compound, symmetry, case, theory, remark, result, experiment
orthorhombic AlBN2, "Amm2, No. 38", at 4 GPa, r2SCAN0, -, calculated energy gap 4.27 eV, -
PtAl4, Ccce, -, PBE, -, V/N 17.9 Å³ per atom, -
monoclinic YAlN2, "C2/m, No. 12", -, LDA, doubtful: it includes the strain energy of another functional's geometry, enthalpy of formation -1.58 eV per atom, -
trigonal GaBP2, "P3m1, No. 156", -, PBEsol, -, a 3.488 Å; cell parameter along the c axis 5.911 Å; density 3.799 g/cm³; mean NN distance 2.075 Å, -
monoclinic InCuO, "P2/c, No. 13", +3% uniaxial strain along [100], PBEsol, doubtful, average lateral strain -1.254 %, -
trigonal Sn3N4, "P31c, No. 159", -, MACE-MPA-0 (machine-learned potential), -, V/N 17.3 Å³ per atom, -
trigonal Hg2SSe, "P3m1, No. 156", -, PBEsol, -, a 4.243 Å; cell parameter along the c axis 6.947 Å; density 7.855 g/cm³; mean NN distance 2.573 Å, -
cubic ZrB12, "Fm-3m, No. 225", -, rSCAN, -, electronic density of states near the Fermi level (within about 0.4 eV) 0.095 states/eV per atom, -
BP, P63/mmc, -, SevenNet-l3i5 (machine-learned potential), doubtful: it relaxed to a cell whose proportions differ from the given one's by over 8%, V/N 10.4 Å³ per atom, BP (F-43m): volume = 11.77 Å³/atom (diffraction)
orthorhombic W3MoTe8, "Pmm2, No. 25", -1.5% biaxial strain in the (010) plane, rev-vdW-DF2, -, longest Mo–X distance (X = first-shell neighbor) 2.724 Å; strain along the (010) plane normal 0.768 %, -
trigonal CrMoN2, "P-3m1, No. 164", -, MACE-MPA-0 (machine-learned potential), -, lowest ω_opt(Γ) (< 0 if imaginary) 171.1 1/cm, -
trigonal In3NPAs, "P3m1, No. 156", +1.5% uniaxial strain along [0001], PET-OMat-S (machine-learned potential), -, "strain energy Es 1.721 meV atom⁻¹; uniaxial stress (+ tensile, − compressive) 1.533 GPa", -